Calculated properties

Q: What does PBE0@PBE give for tetragonal Cd$_{2}$ZnTe$_{3}$ in I$\bar{4}$m2, No. 119?
A: The calculated direct band gap is 2.078 eV.

Task: estimate the DFT (PBE) result for cubic CdZnIn$_{4}$O$_{8}$ in F$\bar{4}$3m, No. 216 (under uniaxial strain of +1.5% in the [001] direction).
Answer: calculated direct band gap 1.006 eV

Task: estimate the HSE06@PBE result for cubic lead zirconate in Pm$\bar{3}$m, No. 221 (relaxed from Pmmm).
Answer: calculated direct band gap 3.496 eV

Task: estimate the DFT (PBEsol) result for rhombohedral InAlO$_{3}$ in R3, No. 146 ((0001) plane strained biaxially by +0.75%).
Answer: calculated direct band gap 2.416 eV

Q: What does HSE03 give for monoclinic ScGaO$_{3}$ in Cm, No. 8?
A: The calculated direct band gap is 4.425 eV.

Q: What does hybrid DFT (HSE06) give for tetragonal SrCaTi$_{2}$O$_{6}$ in I$\bar{4}$2m, No. 121?
A: The calculated direct band gap is 3.681 eV.

Task: estimate the r2SCAN+D3(BJ) result for beta-copper(I) bromide in P6$_{3}$mc, No. 186.
Answer: calculated direct band gap 0.972 eV
When CuBr (zincblende, F-43m) is measured, the band gap is 3.07 eV (4 K, two-photon absorption).

Q: What does HSEsol give for rhombohedral Y$_{3}$In$_{2}$N$_{5}$ in R$\bar{3}$m, No. 166?
A: The calculated direct band gap is 2.700 eV.

Q: What does RPBE+D3 give for Cs4ClBr3 in Cmmm (-0.5% biaxial strain in the (001) plane)?
A: The calculated direct band gap is 4.709 eV.

Q: What does PBE0 give for orthorhombic Mg$_{2}$Hg$_{2}$SeTe$_{3}$ in Pmm2, No. 25?
A: The calculated direct band gap is 1.840 eV.

Task: estimate the GW (G0W0@PBE) result for rock-salt calcium selenide.
Answer: calculated direct band gap 4.519 eV
When it is measured, the smallest direct gap is 4.9 eV (NaCl structure, 2 K, at X).

Q: What does DFT (LDA) give for antifluorite lithium sulfide (biaxially strained by +3.6% in the (110) plane, cell otherwise fixed)?
A: The calculated direct band gap is 3.604 eV.

Task: estimate the HSE06@PBE result for monoclinic Mg$_{3}$Zn$_{2}$O$_{5}$ in C2/m, No. 12 ((001) plane strained biaxially by +1.6%).
Answer: calculated direct band gap 4.509 eV

Task: estimate the optB88-vdW result for α-quartz SiO2 in P3221.
Answer: calculated direct band gap 5.814 eV
Experiment gives SiO2 (P42/mnm) an optical gap of 8.75 eV (single crystal, 290 K, optical absorption threshold).

Q: What does hybrid DFT (HSE06) give for trigonal GaB$_{2}$PAs$_{2}$ in P3m1, No. 156?
A: The calculated direct band gap is 2.140 eV.

Q: What does HSE06@PBE give for orthorhombic Y$_{3}$In$_{5}$N$_{8}$ in Cmm2, No. 35 (biaxially strained by +2.4% in the (001) plane, cell otherwise fixed)?
A: The calculated direct band gap is 1.666 eV.

Task: estimate the GLLB-SC result for trigonal Sn$_{2}$S$_{3}$Se in P3m1, No. 156 ((11$\bar{2}$0) plane strained biaxially by +3%).
Answer: calculated direct band gap 1.783 eV

Q: What does hybrid DFT (HSE06) give for orthorhombic HfZr$_{3}$O$_{8}$ in C222, No. 21?
A: The calculated direct band gap is 5.650 eV.

Task: estimate the GW (G0W0@PBE) result for tetragonal CdZnTe$_{2}$ in P$\bar{4}$m2, No. 115 (under uniaxial strain of -1.5% in the [100] direction).
Answer: calculated direct band gap 1.607 eV

Task: estimate the GW (G0W0@LDA) result for rhombohedral barium titanate.
Answer: calculated direct band gap 4.790 eV
When BaTiO3 (tetragonal, P4mm) is measured, the smallest direct gap is 3.13 eV (single crystal, 298 K, from k^2 extrapolation, optical absorption edge).

Task: estimate the hybrid DFT (HSE06) result for hexagonal diamond Si in P63/mmc.
Answer: calculated direct band gap 1.722 eV
As measured, Si (diamond, Fd-3m) has a smallest direct gap of 3.4 eV (approximate).

Task: estimate the GW (G0W0@PBE) result for h-BN in P63/mmc (+1% uniaxial strain along [11-20]).
Answer: calculated direct band gap 5.099 eV
Experimentally, BN (hexagonal layered, P63/mmc) has a smallest direct gap of 6.36 eV (film, 300 K, photocurrent excitation spectroscopy).

Q: What does DFT (PBE) give for monoclinic PbFe$_{2}$O$_{4}$ in Cc, No. 9 (shear strain of +2.25% between the [010] and [001] directions)?
A: The calculated direct band gap is 1.517 eV.

Task: estimate the DFT (PBEsol) result for orthorhombic Ca$_{3}$HfZr$_{2}$O$_{9}$ in Cmmm, No. 65.
Answer: calculated direct band gap 3.699 eV